{"formula": "sodium calcium iodide NaCaI3", "sg": "Pnma", "xc": "PET-OMAD-S (machine-learned potential)", "volume [Å³/atom]": 38}
{"formula": "niobium", "sg": "Im-3m", "experiment": "volume = 18.07 Å³/atom (diffraction)", "xc": "DFT-PBEsol", "volume [Å³/atom]": 18}
{"formula": "GeSi3O8", "sg": "Immm", "case": "+0.75% biaxial strain in the (001) plane", "xc": "rigid-ion Morse (force field)", "volume [Å³/atom]": 9}
{"formula": "InAuO", "sg": "P4222", "xc": "DFT-PBE", "volume [Å³/atom]": 22}
{"formula": "TiHfCN", "sg": "R3m", "case": "under uniaxial strain of +2.4% in the [1-100] direction", "xc": "DFT-PBE", "volume [Å³/atom]": 11}
{"formula": "WMo3Se2Te6", "sg": "P3m1", "xc": "rev-vdW-DF2", "volume [Å³/atom]": 24}
{"formula": "gallium aluminum nitride GaAl3N4", "sg": "Pm", "case": "ordered, space group Pm, 38% unlike pairs", "xc": "PET-OMat-S (machine-learned potential)", "volume [Å³/atom]": 11}
{"formula": "Rb4HCl3", "sg": "P4/mmm", "case": "-0.5% equibiaxial strain in (100)", "xc": "PET-MAD-S 1.6 (machine-learned potential)", "volume [Å³/atom]": 35}
{"formula": "intermetallic WMo", "sg": "P2/m", "xc": "EAM (force field)", "volume [Å³/atom]": 16}
{"formula": "praseodymium nitride", "sg": "Fm-3m", "experiment": "volume = 16.73 Å³/atom (diffraction)", "xc": "DFT (r2SCAN)", "volume [Å³/atom]": 16}
{"formula": "iridium monosilicide", "sg": "F-43m", "case": "at a pressure of 12 GPa", "experiment": "IrSi (Pnma) at ambient pressure: volume = 13.99 Å³/atom (diffraction)", "xc": "DFT-PBEsol", "volume [Å³/atom]": 17}
{"formula": "tungsten iron copper antimonide WFeCu2Sb2", "sg": "P4mm", "case": "under uniaxial strain of +4.5% in the [110] direction", "xc": "DFT-PBEsol", "volume [Å³/atom]": 16}